{"compound": "beta-Cu2P2O7", "method": "CHGNet 0.3.0 (machine-learned potential)", "remark": "not the ground state", "volume [Å³/atom]": 12, "experiment": "volume 10.91 Å³/atom (diffraction)"}
{"compound": "TiSiO4", "space_group": "Cmmm", "method": "DFT-PBEsol", "volume [Å³/atom]": 9}
{"compound": "2H-Si0.5Ge0.5", "method": "r2SCAN+rVV10", "volume [Å³/atom]": 21}
{"compound": "NbRu2IrO8", "space_group": "Cmm2", "method": "DFT (LDA)", "volume [Å³/atom]": 11}
{"compound": "Ir3LaGeSi", "space_group": "P6/mmm, no. 191", "method": "DFT-PBEsol", "volume [Å³/atom]": 17}
{"compound": "α-quartz SiO2", "space_group": "P3221, no. 154", "system": "-1% (0001) biaxial strain", "method": "DFT-PBE", "volume [Å³/atom]": 13, "experiment": "unstrained SiO2 (P3121): volume 12.56 Å³/atom (diffraction)"}
{"compound": "Hf3TiN2", "space_group": "Amm2", "method": "DFT-PBEsol", "volume [Å³/atom]": 14}
{"compound": "karrooite (Ti2MgO5)", "space_group": "Cmcm, no. 63", "method": "DFT-PBE", "volume [Å³/atom]": 12, "experiment": "volume 11.37 Å³/atom (diffraction)"}
{"compound": "ordered Sn0.25Ge0.75O2", "space_group": "C2/m, no. 12", "method": "DFT (LDA)", "volume [Å³/atom]": 10}
{"compound": "Cd3SrO4", "space_group": "Pm-3m, no. 221", "method": "DFT-PBE", "volume [Å³/atom]": 15}
{"compound": "Zn2MgS3", "space_group": "P3m1, no. 156", "method": "DFT-PBEsol", "volume [Å³/atom]": 20}
{"compound": "ordered W0.75Mo0.25O3", "space_group": "Cm, no. 8", "system": "uniaxial strain ∥ [100]: +2.4%", "method": "PET-OMat-S (machine-learned potential)", "volume [Å³/atom]": 15}
{"compound": "In5Zn", "space_group": "R32, no. 155", "method": "DFT-PBEsol", "volume [Å³/atom]": 24}
{"compound": "Pb2Zn2SeTe3", "space_group": "Pmmm", "method": "MACE-MPA-0 (machine-learned potential)", "volume [Å³/atom]": 29}
{"compound": "Li3Pb", "space_group": "Fm-3m", "method": "SCAN", "volume [Å³/atom]": 18, "experiment": "volume 18.69 Å³/atom (diffraction)"}
{"compound": "ordered Hf0.5Zr0.5Se2", "space_group": "I-4m2, no. 119", "method": "DFT-PBEsol", "volume [Å³/atom]": 25}
{"compound": "ordered Al0.2Sc0.8N", "space_group": "R-3m, no. 166", "system": "+1% (0001) biaxial strain", "method": "DFT-PBE", "volume [Å³/atom]": 11}
{"compound": "Ni3PtGe4", "space_group": "P4/mmm, no. 123", "method": "LAK", "volume [Å³/atom]": 14}
{"compound": "Cd2Sc", "space_group": "P6/mmm, no. 191", "system": "pressurized to 3 GPa", "method": "vdW-DF-cx", "volume [Å³/atom]": 20}
{"compound": "FeNiBAs", "space_group": "Pm", "system": "at 6 GPa", "method": "DFT-PBE", "remark": "doubtful: the cell isn't fully relaxed", "volume [Å³/atom]": 11}
{"compound": "hexagonal Gd2O3", "space_group": "P-3m1", "method": "DFT-PBEsol", "volume [Å³/atom]": 14, "experiment": "Gd2O3 (Ia-3): volume 15.70 Å³/atom (diffraction)"}
{"compound": "Ti5SnN6", "space_group": "C2/m", "system": "+3% biaxial strain in the (001) plane", "method": "DFT-PBE", "volume [Å³/atom]": 11}
{"compound": "AlSb", "space_group": "F-43m, no. 216", "method": "PET-MAD-S 1.6+D3(BJ) (machine-learned potential)", "volume [Å³/atom]": 29, "experiment": "volume 28.86 Å³/atom (diffraction)"}
{"compound": "ordered Mg0.5Zn0.5O", "space_group": "R3m, no. 160", "system": "pressurized to 12 GPa", "method": "PET-OMat-S (machine-learned potential)", "volume [Å³/atom]": 11}